Calculated properties

Ca2HfO4 in Pbca / an estimate of Ce³⁺'s light (PBEsol ΔSCF and a learned potential's force constants, scaled to measurement) / estimated E_em (Ce³⁺, 5d→4f): 2.89 eV
Rb3GdBr6 in C2 / an estimate of Ce³⁺'s light (r2SCAN+U ΔSCF and a learned potential's force constants, scaled to measurement) / estimated E_em (Ce³⁺, 5d→4f): 3.47 eV